Calculations on the (11-20) RuIr surface (space group P-6m2) (6.8 Å film) with rev-vdW-DF2 yield a mean density of states in a window of roughly ±0.2 eV centred on E_F of 1.460 states/eV per atom.
With hybrid DFT (HSE06), we obtain for tolovkite (IrSbS) (space group P213) a density of 10.46 g/cm^3, an avg. NN distance r_NN of 2.463 angstrom, a unit cell dimension a of 6.035 angstrom and a mean nearest-neighbour (NN) distance of sulfur for a coordination number of 4 of 2.460 angstrom. As measured, it has a density of 10.5 g/cm³ (tolovkite, calculated from X-ray cell) and a = 6.027 Å (X-ray diffraction).
With hybrid DFT (HSE06), we obtain for ErSF (space group P4/nmm) (remark: not the ground state) a calculated band gap E_g of 0.00 eV.
With hybrid DFT (HSE06), we obtain for a neutral vacant W site (site 1 of 7) in Ta4NbW11 (space group P-4m2) (32-atom cell, from the pure elements) (remark: doubtful: it includes the strain energy of another functional's geometry) a defect formation energy of 4.77 eV.
With PET-MAD-S 1.6 (machine-learned potential), we obtain for Y9ZnGa2 (space group Cmmm) a bulk modulus B_0 of 47 GPa.
With r2SCAN+rVV10, we obtain for Pb replacing Bi in BiIn3Se6 (space group P21/m) (1 in 4) a calculated largest spacing between adjacent energy levels near the Fermi level of 1.301 eV and a calculated highest occupied to lowest unoccupied eigenvalue gap of 0.000 eV.
Calculations on Sr3CaGe2O8 (space group Amm2) with hybrid DFT (HSE06) yield a mixing energy relative to Ca2GeO4 and Sr2GeO4 in the I4/mmm structure of 8.449 meV/atom.
Calculations on As replacing W (5-fold site) in alpha-La2W2O9 (1 in 4) with DFT (r2SCAN) yield a cell spin magnetic moment of 1 μB and a largest local spin magnetic moment μ_spin of 0.496 μB.
Calculations on the (001) Pd4P surface (space group I41/a) (11.1 Å film) with mBEEF (remark: doubtful: it includes the strain energy of another functional's geometry) yield a specific surface energy of 1.33 J/m2.
Calculations on a neutral Nb vacancy in a sheet of TaNbAgS4 (28-atom cell) with hybrid DFT (HSE06) (remark: doubtful) yield a work function Φ of 6.47 eV.
Calculations on a freestanding sheet of RhTeBr (space group P21/m) (4 layers) with r2SCAN+D3(BJ) yield a calculated band gap E_g of 0.43 eV.
Calculations on TiCu2 (space group P63/mmc) with hybrid DFT (HSE06) yield a magnetic moment of 0.68 μB/atom.
With rev-vdW-DF2, we obtain for CdIn4Sb4S (space group Cm) a calculated highest occupied to lowest unoccupied eigenvalue gap of 0.000 eV.
With DFT (r2SCAN), we obtain for Nb4W2C5 (space group C2) an E_f of -0.47 eV/atom.
With DFT (r2SCAN), we obtain for the (010) La6P5S surface (space group C2/m) (6.3 Å film) an avg. NN distance r_NN of 2.951 angstrom, a vertical distance between the film's topmost and bottommost nuclei of 4.148 angstrom and a shortest nearest-neighbor distance of 2.921 angstrom.
Calculations on a neutral vacant Bi site in Sc2Zr2BiAs (space group I4mm) (30-atom cell, from the pure elements) with r2SCAN+SOC yield a defect formation energy of 3.58 eV.
With DFT (LDA), we obtain for Ca4SnGeTe6 (space group C2/m) a m_h* (harmonic average over directions) of 0.298 m_0, a Hill-averaged shear modulus G_H of 28.97 GPa, a VRH-averaged elastic modulus E of 72.13 GPa, a Γ-point frequency of the computational cell's topmost phonon branch of 212.8 cm^-1, a Voigt-Reuss-Hill Poisson ratio ν_VRH of 0.245 and a longitudinal acoustic velocity (polycrystalline average) of 4.063 km s⁻¹.
Calculations on the (010) surface of Co3PdNi (space group Cmcm) (11.2 Å film) with DFT (r2SCAN) yield a work function Φ of 4.41 eV.
With hybrid DFT (HSE06), we obtain for Tl replacing Pb (3-fold site) in lead tetroxide (Pb3O4) (space group P42/mbc) (1 in 12) an energy of substitution of 1.89 eV.
With DFT-PBEsol, we obtain for SrWGaO5 (space group C2/c) an E_f of -2.35 eV/atom.
With DFT (LDA), we obtain for a neutral Se self-interstitial in scandium sesquiselenide (Sc2Se3) (space group C2/c) (30-atom cell) a calculated largest spacing between adjacent energy levels near the Fermi level of 0.623 eV and a calculated highest occupied to lowest unoccupied eigenvalue gap of 0.623 eV. Measurements on undoped Sc2Se3 (Fddd) find a band gap of 2.13 eV.
Calculations on Sc3URe8 (space group P3m1) with hybrid DFT (HSE06) yield a mean density of states in a window of roughly ±0.4 eV centred on E_F of 0.554 states/eV per atom, a spin polarization near E_F of -7.80 % and a largest local spin magnetic moment μ_spin of 1.867 μB.
With AM05, we obtain for infinite-layer CaCuO2 a mean density of states in a window of roughly ±0.4 eV centred on E_F of 0.207 states/eV per atom.
Calculations on the (100) surface of CsPO2H2 (space group Pnma) (12.7 Å film) with DFT-PBEsol yield a calculated minimum direct energy gap of 4.909 eV.
With hybrid DFT (HSE06), we obtain for neutral Hg on the Zn site (site 1 of 5) in HgZn5Se6 (space group P1) (24-atom cell) a calculated largest spacing between adjacent energy levels near the Fermi level of 1.616 eV and a calculated highest occupied to lowest unoccupied eigenvalue gap of 1.616 eV.
Calculations on a neutral vacant Se site (site 2 of 6) in Na2In2GeSe6 (space group Cc) (44-atom cell, from the pure elements) with SevenNet-0 (machine-learned potential) yield a defect formation energy of 1.10 eV.
Calculations on Ti4TaN4 (space group I4/m) with DFT-PBEsol yield a bulk modulus B_0 of 271 GPa.
With vdW-DF2, we obtain for Sb replacing Se (site 2 of 3) in Hg6SSe5 (space group C2) (1 in 15) (remark: doubtful: it includes the strain energy of another functional's geometry) an energy of substitution of 0.96 eV.
Calculations on Ga substituting for Al in Sc2ZnAl2 (space group P4/mbm) (1 in 16) with OFR2 yield a mean density of states in a window of roughly ±0.4 eV centred on E_F of 0.513 states/eV per atom.
Calculations on Ca replacing La (9-fold site) in La2Pt2Ge3 (space group P21/m) (1 in 8) with r2SCAN+SOC (remark: doubtful: it includes the strain energy of another functional's geometry) yield an energy of substitution of 0.92 eV.
With r2SCAN+D3(BJ), we obtain for BeZnS2 (space group Pna21) a m_h* (harmonic average over directions) of 0.578 m_0.
With TASK, we obtain for Se replacing S (next to 2 Ag and 2 Ga) in AgGa2S3I (space group Cm) (1 in 15) a calculated largest spacing between adjacent energy levels near the Fermi level of 2.223 eV and a calculated highest occupied to lowest unoccupied eigenvalue gap of 2.223 eV.